First-principles data

At the DFT (PBEsol) level, Ta6Mo (#166) shows a density of states within about 0.4 eV of the Fermi level of 1.169 states/eV per atom.
According to DFT (r2SCAN), the neutral V_Cs defect in Cs2LiTlCl6 (#225) (30-atom cell) (remark: doubtful: the moment doesn't fit the electron count, so bands are partly filled on this k-mesh) has a net spin moment of the cell of 0.766 μB and a largest spin moment on one atom of 0.087 μB.
According to DFT (r2SCAN), the Zr_Rh defect in RhSn2 (#140) (1 in 8) (remark: doubtful) has a substitution energy of 0.68 eV.
At the hybrid DFT (HSE06) level, the neutral In_Mg defect (next to 2 In and 10 Mg) in Mg7In (#12) (32-atom cell) shows a density of states within about 0.4 eV of the Fermi level of 0.358 states/eV per atom.
At the hybrid DFT (HSE06) level, RbICl(100) surface (#2) (9.1 Å film) shows a theoretical band gap of 2.97 eV.
At the EAM (force field) level, L10 FeNi shows a shear modulus (Hill average) of 155.8 GPa, a Young's modulus (Hill average) of 406.1 GPa, a Poisson's ratio (Hill average) of 0.303, a longitudinal speed of sound in a polycrystal of 7.741 km/s, a transverse speed of sound in a polycrystal of 4.111 km/s and an elastic Debye temperature of 628.3 K. Experimentally, FeNi (alloy, Fm-3m) has a Debye temperature of 419 K (from elastic constants, from low-temperature single-crystal elastic constants).
According to DFT-LDA, a film with its surfaces parallel to the (001) planes of CsLiPbSe2 (about 10 Å thick (on the ordered crystal's own axes), with Tl for the outermost Cs) has an electron affinity of 4.01 eV.
According to DFT-LDA, Cr2As(100) surface (#129) (5.2 Å film) (remark: doubtful) has a theoretical band gap of 0.00 eV.
At the rVV10 level, ordered Hf0.2Ti0.8S0.8Se1.2 (#156) shows a bulk modulus of 38 GPa.
At the hybrid DFT (HSE06) level, the neutral Tl_i defect in AgTlS (#62) (24-atom cell) shows a theoretical widest gap near the Fermi level of 0.783 eV and a theoretical gap between filled and empty levels of 0.000 eV.
At the hybrid DFT (HSE06) level, Li2BaP2 (#69) shows a volume of 19.7 Å³ per atom.
According to rVV10, Li2IrBr6 (#162) has a bulk modulus of 20 GPa.
According to DFT (r2SCAN), GaAl2N3(10-10) surface (#157) (14.1 Å film) has an ionization potential of 6.04 eV.
At the r2SCAN+rVV10 level, the Ti_Sc defect (site 1 of 3) in Sc3MnS6 (#146) (1 in 9) (remark: doubtful: it includes the strain energy of another functional's geometry) shows a substitution energy of 0.89 eV.
According to HSE06+D3, a 2D sheet of CuC4N2H4Cl2 (#12) (2 layers) has an ionization potential of 6.91 eV.
According to hybrid DFT (HSE06), Sn2Bi10Se9O12 (#1) (close pair) has a theoretical widest gap near the Fermi level of 1.841 eV and a theoretical gap between filled and empty levels of 1.841 eV.